According to MACE-MPA-0 (machine-learned potential), Au₅Ag₆Ga [Immm] has a volume of 17.9 Å3/atom.
According to PBEsol, Rh₄PtAl₅ [P4/mmm] has a volume of 13.4 Å3/atom.
At the PET-MAD-S 1.6 (machine-learned potential) level, Pb₃Sn₂S₃Se₂ [Cm] shows a volume of 27.1 Å3/atom.
At the PBEsol level, ordered Sn₀.₆Si₀.₄ [R3m] shows a volume of 28.4 Å3/atom.
At the r2SCAN level, YAu₄Ag₂ [I4/mmm] shows a volume of 19.4 Å3/atom.
At the PBEsol level, hexagonal perovskite Ba₅Nb₄O₁₅ shows a volume of 14.1 Å3/atom. In experiments on it, the volume is 14.28 Å³/atom (298 K, diffraction).
According to rVV10, Mn₂CoS₃O₃ [Cm] has a volume of 13.8 Å3/atom.
According to r2SCAN, Y₃PSe₂ [P3̄m1] has a volume of 23.6 Å3/atom.
According to HSE06, SrMg₅Se₆ [C2/m] has a volume of 22.1 Å3/atom.
According to r2SCAN, Sc₂InN₃ [I4/mmm] has a volume of 11.8 Å3/atom.
At the r2SCAN level, Ti3VAl2N2 [P3m1] shows a volume of 12.7 Å3/atom.
According to PET-OMat-S (machine-learned potential), Ta4W5 [I4/mmm] has a volume of 17.0 Å3/atom.
According to PBEsol, Ni₃Zn₃Ga [R3̄m] has a volume of 12.8 Å3/atom.
According to SevenNet-l3i5 (machine-learned potential), Rb₂PdPtO₄ [Amm2] has a volume of 23.0 Å3/atom.
According to HSE06, ordered LiBr₀.₅I₀.₅ [I4̄2d] has a volume of 28.8 Å3/atom.
According to PBEsol, Ni₈CuAg₅ [Amm2] has a volume of 12.7 Å3/atom.